DFT results

Formula  Symmetry  Case  Theory  Remark  Result  experiment
SrMg6La5  -  (001) film, about 8 Å thick ({110} on the underlying cubic axes)  optB88-vdW  doubtful  density of states within about 0.2 eV of the Fermi level 1.292 states/eV per atom  -
In<sub>5</sub>GaTeSe<sub>5</sub>  Cm  ultrathin sheet, 2 layers  LDA  -  electron effective mass 0.14 electron masses  -
Mg<sub>3</sub>ZnSi<sub>4</sub>N<sub>8</sub>  P1  -  SevenNet-0 (machine-learned potential)  -  formation energy -1.13 eV per atom  -
(1 1 0) TiCo<sub>2</sub>Si surface  Fm-3m  8.0 Å film  PBEsol  -  density of states within about 0.2 eV of the Fermi level 0.793 states/eV per atom; spin polarisation near the Fermi level 0.14 %; largest spin moment on one atom 0.129 μB  -
Zr<sub>2</sub>TiGe<sub>2</sub>  P4/mbm  neutral Ti monovacancy, 30-atom cell, from the pure elements  HSE06  doubtful: it includes the strain energy of another functional's geometry  formation energy 2.64 eV  -
(0 1 0) Rb<sub>2</sub>AgNbS<sub>4</sub> surface  Fddd  16.9 Å film  rev-vdW-DF2  -  electron affinity 3.41 eV  -
La<sub>6</sub>RuPt<sub>2</sub>Pd  R3  neutral Pt monovacancy (next to 6 La and 1 Ru), 30-atom cell, from the pure elements  PET-OMat-S (machine-learned potential)  -  formation energy 2.42 eV  -
La<sub>5</sub>PSb<sub>4</sub>  I4/mmm  -  PBEsol  without LO-TO splitting  highest zone-center phonon 234 cm⁻¹  -
(1 0 0) Ti<sub>5</sub>Te surface  Cmmm  8.1 Å film  r2SCAN+SOC  -  work function 3.87 eV  -
CdZnIn<sub>4</sub>O<sub>8</sub>  R3m  neutral Cd antisite on the Zn site, 56-atom cell, from the pure elements  PBEsol+D3(BJ)  doubtful: it includes the strain energy of another functional's geometry  formation energy 0.73 eV  -
(10-11) Nb<sub>2</sub>Mo<sub>3</sub> surface  R-3m  11.2 Å film  HSE06  -  density of states within about 0.2 eV of the Fermi level 0.579 states/eV per atom  -
Ni2SnSb  -  (010) film, about 10 Å thick (on the ordered crystal's own axes), with Ge for the outermost Sn  LDA  -  calculated band gap 0.00 eV  -
Co3Ag2Al  C2/m  (100) surface, 12.2 Å film  PBEsol  -  magnetic moment 0.77 μB per atom  -
TiMnIrGe  F-43m  (110) surface, 4.2 Å film  PBEsol+SOC  doubtful  largest spin moment on one atom 2.380 μB; largest orbital moment on one atom, in size 0.046 μB  -
Mg11ScB4N12  Cmmm  middle pair  HSE06  -  calculated widest gap near the Fermi level 1.051 eV; calculated gap between filled and empty levels 0.000 eV  -
Hf<sub>2</sub>Sn  I4/mcm  -  r2SCAN  -  formation energy -0.33 eV per atom  -
Zr<sub>3</sub>Ti<sub>2</sub>Zn  P4/mmm  -  PET-MAD-S 1.6 (machine-learned potential)  without LO-TO splitting  highest zone-center phonon 209 cm⁻¹  -
Co2 Er1 Si2  I4/mmm  -  HISS  -  magnetic moment 0.60 μB per atom  -
HgB<sub>2</sub>C<sub>8</sub>N<sub>8</sub>  P-3m1  neutral B monovacancy, 38-atom cell  r2SCAN+D3(BJ)  -  net spin moment of the cell 1 μB; largest spin moment on one atom 0.557 μB  -
Au<sub>8</sub>InSn<sub>2</sub>  C2/m  -  HSE06  -  density of states within about 0.4 eV of the Fermi level 0.272 states/eV per atom  -
HfWTi<sub>2</sub>C<sub>4</sub>  R-3m  N-on-C substitution (next to 3 Hf and 3 Ti), 1 in 16  PBEsol  -  substitution energy -2.11 eV  -
TbAg2Si2  I4/mmm  -  PBEsol  -  volume 17.9 Å³ per atom  volume 18.29 Å³/atom (diffraction)
In<sub>5</sub>GaPSb<sub>5</sub>  Cm  Cd-on-In substitution (site 1 of 5), 1 in 15  LDA  doubtful: it includes the strain energy of another functional's geometry  substitution energy 0.42 eV  -
Al6As5Sb  R3  Te substituting for Sb, 1 in 4  HSE06  -  calculated widest gap near the Fermi level 2.041 eV; calculated gap between filled and empty levels 0.000 eV  -
L10 FeNi  P4/mmm  -  LDA  -  magnetic moment 1.59 μB per atom  Fe0.5Ni0.5 (alloy, Fm-3m): saturation moment per atom 1.56 μB (single crystal, 300 K, disordered, volume magnetization)
La<sub>2</sub>Cl<sub>5</sub>At  Pm  neutral At monovacancy, 32-atom cell  r2SCAN  -  mean outward shift of the defect site's first shell of neighbours -0.057 Å; largest shift of a host atom 0.255 Å  -
AgSbSe<sub>3</sub>  C2/m  -  PBEsol  -  density of states within about 0.4 eV of the Fermi level 0.419 states/eV per atom  -
CsGeSbBr<sub>6</sub>  P312  -  PET-MAD-S 1.6 (machine-learned potential)  -  shear modulus (Hill average) 5.16 GPa; Young's modulus (Hill average) 13.95 GPa; elastic constant C11 21.81 GPa; elastic constant C12 12.57 GPa; elastic constant C13 12.57 GPa; elastic constant C33 22.27 GPa  -
Y<sub>2</sub>Pd<sub>4</sub>ZnSi<sub>3</sub>  P-4m2  Cd-on-Zn substitution, 1 in 4  PET-OMAD-S (machine-learned potential)  -  substitution energy 0.76 eV  -
SrCaGa2  Amm2  (010) surface, 4.1 Å film  LDA  doubtful  work function 1.56 eV  -
Sc3Rh  Pnma  (010) surface, 4.2 Å film  vdW-DF2  -  density of states within about 0.2 eV of the Fermi level 0.951 states/eV per atom  -
SnSb<sub>3</sub>  R-3m  -  BEEF-vdW  -  density of states within about 0.4 eV of the Fermi level 0.347 states/eV per atom  -